Computed values

Experiment gives Mo2SeS3 (alloy, P63/mmc) an optical gap of 1.79 eV (1 layer, photoluminescence). Mo2SeS3 (space group P3m1) was studied in hybrid DFT (HSE06), where its calculated minimum direct band gap equals 1.62 eV and its calculated band gap with SOC equals 1.15 eV. Within hybrid DFT (HSE06), Ge (germanium) (space group I-42d) is found to have a calculated minimum direct band gap of 0.95 eV.